First-principles data

Crystal & Space group & System & Theory & Average volume per atom [Å3/atom] & experiment \\
\hline
InF3 & R-3c & - & PBEsol & 15 & volume = 15.19 Å³/atom (diffraction) \\
MgIn2SnO6 & R3 & - & r2SCAN & 12 & - \\
NbPtGe & P63mc & - & PET-OMAD-S (machine-learned potential) & 16 & - \\
Rb2Ag2TiSe4 & C222 & - & r2SCAN & 29 & - \\
Pd3Au & I4/mmm & ε_biax = -0.75% in the (100) plane & PBEsol & 15 & - \\
Ga5PBi3Sb & Imm2 & - & PBEsol & 28 & - \\
CoIr3Ni & Cm & - & PBEsol & 13 & - \\
β1-Cu3Al & - & uniaxially strained by -1.5% along [111] & r2SCAN & 12 & - \\
Ta3As & Pm-3n & - & PBEsol & 17 & Ta3As (C2/c): volume = 17.00 Å³/atom (diffraction) \\
In2Ga2Sb3As & P3m1 & - & PBEsol & 30 & - \\
NiAu2Si & I4/mmm & - & PBEsol & 14 & - \\
ZrTe4 & P4/mcc & - & PBEsol & 30 & - \\
SiSn & Pmma & ε_biax = +2.4% in the (001) plane & vdW-DF-C09 & 28 & - \\
GaAl2BAs4 & Pmm2 & - & r2SCAN+rVV10 & 20 & - \\
NaBaOH & P4/nmm & - & SevenNet-l3i5 (machine-learned potential) & 18 & - \\
Ba2P & Fm-3m & - & r2SCAN+D3(BJ) & 37 & - \\
RhAl2In & I-4m2 & - & MACE-MPA-0 (machine-learned potential) & 16 & - \\
In2AsBi & I-42d & - & PBEsol & 33 & - \\
vacancy-ordered double perovskite Cs2ZrBr6 & Fm-3m & - & PET-OMAD-S (machine-learned potential) & 35 & - \\
Ti4AlC2As & P-6m2 & - & PBEsol & 13 & - \\
HfZrMoTe6 & P3m1 & - & rVV10 & 29 & - \\
Mg4ZnO5 & I4/mmm & at 12 GPa & PET-OMat-S (machine-learned potential) & 9 & - \\
CdTe & Cm & - & HSE06 & 35 & CdTe (F-43m): volume = 34.01 Å³/atom (diffraction) \\
La6Al3Ga2Ge & C2 & - & PET-MAD-S 1.6 (machine-learned potential) & 28 & - \\